Computed values

crystal	space group	system	theory	remark	result	observed
SnTeS$_{4}$	-	freestanding sheet	HISS+SOC	-	calculated widest band gap in the vicinity of the Fermi level 1.644 eV; calculated occupied-unoccupied gap 1.644 eV	-
Mg$_{2}$Zn$_{3}$SSe$_{4}$	R3m	point defect $\mathrm{Cd_{Mg}}$ (site 2 of 2), 1 in 8	vdW-DF3-opt2	-	calculated widest band gap in the vicinity of the Fermi level 1.362 eV; calculated occupied-unoccupied gap 1.362 eV	-
HfSnO$_{4}$	I-4m2	neutral point defect $\mathrm{V_{Hf}}$, 30-atom cell	hybrid DFT (HSE06)	-	calculated widest band gap in the vicinity of the Fermi level 2.252 eV; calculated occupied-unoccupied gap 0.000 eV; total magnetic moment per cell 4 μB; largest atomic spin magnetic moment 0.726 μB	-
CaLa2Se4	P2/m	neutral Ca vacancy, 28-atom cell	DFT (r2SCAN)	-	calculated widest band gap in the vicinity of the Fermi level 1.927 eV; calculated occupied-unoccupied gap 0.000 eV	-
CaBi2SnO6	R3	neutral He interstitial, 40-atom cell	TASK	-	calculated widest band gap in the vicinity of the Fermi level 4.452 eV; calculated occupied-unoccupied gap 4.452 eV	-
Ag$_{3}$PS$_{4}$	Pmn2$_{1}$	-	DD-r2SCANH	-	calculated widest band gap in the vicinity of the Fermi level 2.423 eV; calculated occupied-unoccupied gap 2.423 eV	band gap = 2.43 eV (powder, diffuse reflectance)
ordered MoSe$_{1.75}$S$_{0.25}$	R3m	-	rev-vdW-DF2	-	calculated widest band gap in the vicinity of the Fermi level 0.821 eV; calculated occupied-unoccupied gap 0.821 eV	-
ICl	Cmcm	point defect $\mathrm{Se_{I}}$, 1 in 16	rVV10	doubtful: it relaxed to a cell whose proportions differ from the given one's by over 8%	calculated widest band gap in the vicinity of the Fermi level 0.518 eV; calculated occupied-unoccupied gap 0.233 eV	-
Pd$_{3}$ZnO$_{6}$	Cmmm	neutral point defect $\mathrm{V_{Pd}}$ (6-fold site), 40-atom cell	hybrid DFT (HSE06)	doubtful	calculated widest band gap in the vicinity of the Fermi level 0.500 eV	-
Ag$_{4}$TeO$_{4}$S	P2$_{1}$3	point defect $\mathrm{I_{S}}$, 1 in 4	hybrid DFT (HSE06)	doubtful	calculated widest band gap in the vicinity of the Fermi level 0.857 eV	-
Li$_{2}$AgMnCl$_{6}$	P1	neutral point defect $\mathrm{Ag_{Li}}$ (site 2 of 2), 30-atom cell	hybrid DFT (HSE06)	-	calculated widest band gap in the vicinity of the Fermi level 2.101 eV; calculated occupied-unoccupied gap 0.714 eV; total magnetic moment per cell 12 μB; largest atomic spin magnetic moment 3.955 μB	-
rhombohedral LiNbO$_{3}$	R3c	-	DFT (r2SCAN)	-	calculated widest band gap in the vicinity of the Fermi level 3.979 eV; calculated occupied-unoccupied gap 3.979 eV	optical gap = 3.78 eV (ferroelectric, direct, optical absorption)